Calculated properties

r2SCAN+D3(BJ) gives HfPtSnS6 [Cm] a mean bond length between the Pt site and its 6 nearest neighbours of 2.411 Å.
PET-OMAD-S+D3(BJ) (machine-learned potential) predicts that orthorhombic Na2PtS2 [#71] has a mean atomic volume of 18.4 Å³/atom.
r2SCAN gives tetragonal AgIn3Sb2Te2 [#115] a G_VRH of 17.66 GPa, a polycrystalline Young's modulus (Hill) of 46.71 GPa, an elastic tensor component C11 of 73.65 GPa, an elastic tensor component C12 of 24.02 GPa, an elastic tensor component C13 of 35.78 GPa and an elastic tensor component C33 of 56.97 GPa.
PET-OMAD-S (machine-learned potential) gives cubic Na3VTe4 [#217] (remark: without LO-TO splitting) a maximum zone-center phonon frequency (no LO-TO splitting) of 287 cm^-1.
rev-vdW-DF2 gives triclinic tungsten thiotetrachloride [#2] a median optical transition energy E_med of 4.102 eV.
PBEsol predicts that tetragonal Mn7Sn [#139] (remark: not the ground state; doubtful) has a formation enthalpy of 0.08 eV per atom.
LAK predicts that monoclinic HfGeSi2O8 [#6] has a harmonic average of the effective mass of holes over crystal directions of 1.629 m0.
HSE06+BSE predicts that rhombohedral Li5HF4 [#166] has an exciton binding energy (lowest direct state) of 1.828 eV, a photon energy of the first optically allowed exciton resonance of 5.226 eV and a RI at 589 nm (incl. excitons) of 1.605.
r2SCAN+SOC predicts that trigonal Li2CdSTe [#156] has an effective mass of electrons of 0.20 m0.
WC predicts that γ-TaNO (biaxially strained by -1.6% in the (100) plane) has a calculated lowest direct band-gap energy E_dir of 2.349 eV. Experiment gives unstrained TaNO (C2/m) a smallest direct gap of 2.59 eV (powder, optical).
PBEsol predicts that monoclinic CoRuCu10 [#8] (Cm site ordering) has an a of 4.967 Å, a unit-cell edge length b of 8.362 Å, a length of lattice vector c of 6.743 Å, a crystallographic density D_x of 9.591 g/cc and a nearest-neighbor distance averaged over all atoms of 2.479 Å.
HSE06 predicts that rhombohedral Al6BAs7 [#160] has a calculated lowest direct band-gap energy E_dir of 1.116 eV.
LDA predicts that trigonal Nb2Pt2Se5Te3 [#156] (remark: doubtful: it includes the strain energy of another functional's geometry) has a formation enthalpy of -0.42 eV per atom.
PBEsol+SOC gives trigonal NbRe2Se2Te4 [#156] a magnetic moment per atom of 0.01 μB per atom.
PET-OMAD-S (machine-learned potential) gives monoclinic PbCdSn2S4 [#10] a lowest zone-centre optic mode frequency (negative when imaginary) of 42.08 cm^-1.
SCAN0 gives triclinic CuAgAl2Te4 [#1] a calculated lowest direct band-gap energy E_dir of 1.599 eV.
MS0 predicts that hexagonal LiNi5 [#189] (remark: doubtful: it includes the strain energy of another functional's geometry) has a formation enthalpy of 0.06 eV per atom.
PET-OMat-S (machine-learned potential) gives Cd2Be4Se3Te3 [P3m1] a mean atomic volume of 23.9 Å³/atom.
AM05 predicts that hexagonal CaAgBi [#194] has a formation enthalpy of -0.52 eV per atom.
r2SCAN+D3(BJ) predicts that orthorhombic GaAlSe3 [#36] (uniaxially strained by +2% along [001]) has an E(ε) − E(0) of 3.431 meV atom⁻¹ and a uniaxial tensile stress (negative in compression) of 2.434 GPa.
B3LYP predicts that cubic Tl2CaPbBr6 [#225] has a calculated lowest direct band-gap energy E_dir of 4.413 eV.
PBEsol predicts that tetragonal Ba2Sc2Sn2O [#139] (cell parameters taken from Ba2Y2Sn2O) has an optical reflectance for 589 nm light of 41.59 %, a 589 nm refractive index of 2.817, a k at 589 nm of 2.173, a 193 nm refractive index of 1.053 and a k at 193 nm of 1.332.
HSE06 gives orthorhombic V3MoC4 [#74] an average DOS within approximately ±0.4 eV of the Fermi level of 0.430 states/eV per atom.
r2SCAN predicts that orthorhombic Pt10PbSi [#47] has a bulk modulus B of 228 GPa.
r2SCAN+rVV10 predicts that C2H7N3O2 [P-1] (remark: doubtful) has a harmonic average of the effective mass of holes over crystal directions of 3.416 m0.
WC predicts that trigonal Zr3NbAl2C2 [#156] (biaxially strained by +1% in the (0001) plane) has an average DOS within approximately ±0.2 eV of the Fermi level of 0.379 states/eV per atom, an E(ε) − E(0) of 2.915 meV atom⁻¹ and an average in-plane normal stress (+ tensile, − compressive) of 2.681 GPa.
PBEsol gives cubic Ba2PbTiO6 [#225] an a of 8.236 Å, a crystallographic density D_x of 7.441 g/cc, a nearest-neighbor distance averaged over all atoms of 2.170 Å, a shortest O–neighbor distance in the first coordination shell of 1.959 Å and a distance from O to its farthest first-shell neighbor of 2.158 Å.
PET-MAD-S 1.6+D3(BJ) (machine-learned potential) predicts that trigonal Zr2SnS6 [#164] (biaxially strained by -3.6% in the (0001) plane) has an E(ε) − E(0) of 30.85 meV atom⁻¹ and an average in-plane normal stress (+ tensile, − compressive) of -6.256 GPa.
MS-PBEl gives cubic FeNiSn [#216] a mean atomic volume of 16.3 Å³/atom.
MACE-MPA-0 (machine-learned potential) predicts that hexagonal YIr2In [#194] has a G_VRH of 40.74 GPa, a polycrystalline Young's modulus (Hill) of 110.7 GPa, an elastic tensor component C11 of 179.2 GPa, an elastic tensor component C12 of 115.7 GPa, an elastic tensor component C13 of 101.2 GPa and an elastic tensor component C33 of 177.6 GPa.
rev-vdW-DF2 predicts that ScOI [Pmmn] has a calculated lowest direct band-gap energy E_dir of 2.053 eV.
r2SCAN+D3(BJ) predicts that monoclinic C12H8AgN5O3 [#5] (external pressure of 3 GPa) has a mean atomic volume of 9.3 Å³/atom. In experiments on C12H8AgN5O3 (C2) at ambient pressure, the volume is 11.46 Å³/atom (293 K, diffraction).